[TM] GaAl3N3P in Cm: volume = 13 Å³/atom
[PBEsol] Pb2SnSSe2 in Imm2: volume = 27 Å³/atom
[HSE06] B2 PdAl in Pm-3m: volume = 14 Å³/atom
[MACE-MPA-0 (machine-learned potential)] SrCa3Hg2Ge2 in P-4m2: volume = 27 Å³/atom
[r2SCAN+SOC] Au2In3Sb in P-4m2: volume = 24 Å³/atom
[r2SCAN] Mg2TeS in Pm: volume = 28 Å³/atom
[PET-OMat-S+D3(BJ) (machine-learned potential)] α-silver aluminate, (0001) plane strained biaxially by -0.5%: volume = 11 Å³/atom; vs experimental value: unstrained AgAlO2 (P63/mmc): volume = 11.09 Å³/atom (diffraction)
[PET-OMat-S (machine-learned potential)] GaBr2I in P6_3/mmc, (11-20) plane strained biaxially by -1.5%: volume = 43 Å³/atom
[r2SCAN] Be2Cd3STe4 in Imm2, at 2 GPa: volume = 26 Å³/atom
[AM05] Zr6WPt in I4/mmm: volume = 20 Å³/atom
[SG4] Sr2GaSi in C2: volume = 29 Å³/atom
[PBEsol] Li2PbGeS3Se in Cm: volume = 21 Å³/atom
[HSE06+D3] TiCl4 (titanium tetrachloride) in I-42m: volume = 32 Å³/atom; vs experimental value: TiCl4 (P21/c): volume = 29.62 Å³/atom (150 K, diffraction)
[mBEEF] W (tungsten) in Pm-3n: volume = 16 Å³/atom; vs experimental value: volume = 16.42 Å³/atom (diffraction)
[HISS+SOC] BeZnCd2SeTe3 in Amm2: volume = 28 Å³/atom
[PBEsol] BaSe2 (barium diselenide) in I4/mmm: volume = 32 Å³/atom; vs experimental value: BaSe2 (C2/c): volume = 33.10 Å³/atom (diffraction)
[r2SCAN] HfTi2InC in P4/mmm: volume = 16 Å³/atom
[BEEF-vdW] TeAsCl in P3m1: volume = 29 Å³/atom
[PBEsol] GeS2 (germanium disulfide) in I-42d: volume = 23 Å³/atom; vs experimental value: volume = 22.88 Å³/atom (diffraction)
[PET-OMat-S (machine-learned potential)] Cs2AlVTe4 in C2: volume = 43 Å³/atom
[r2SCAN] Pd2Al in I4/mmm: volume = 14 Å³/atom
[r2SCAN+rVV10] Ba2Zn4AlGaSn2 in Amm2: volume = 24 Å³/atom
[r2SCAN+D3(BJ)] 3R-niobium disulfide in R3m, (0001) plane strained biaxially by -1%: volume = 19 Å³/atom
[r2SCAN] Hg4SeTe3 in R-3m: volume = 27 Å³/atom
[rVV10] CClF3 (chlorotrifluoromethane) in Cmc2_1, under an applied pressure of 6 GPa: volume = 12 Å³/atom
[HSEsol] Cd2Zn2Se3Te in Cm: volume = 26 Å³/atom
[r2SCAN+D3(BJ)-ATM+SOC] AlSF in P4/nmm: volume = 13 Å³/atom
[rVV10] ZrMoSe3Te in P3m1: volume = 25 Å³/atom
[SevenNet-0 (machine-learned potential)] Hg5Se4Te in R3m, -2.4% [0001] uniaxial strain: volume = 32 Å³/atom
[HSE06] RuPdZn2 in Fm-3m: volume = 14 Å³/atom
[EAM (force field)] hcp cobalt, +2% [1-100] uniaxial strain: volume = 11 Å³/atom; vs experimental value: unstrained Co (P63/mmc): volume = 11.07 Å³/atom (diffraction)
[AM05] TaNiSi in F-43m, under an applied pressure of 5 GPa: volume = 14 Å³/atom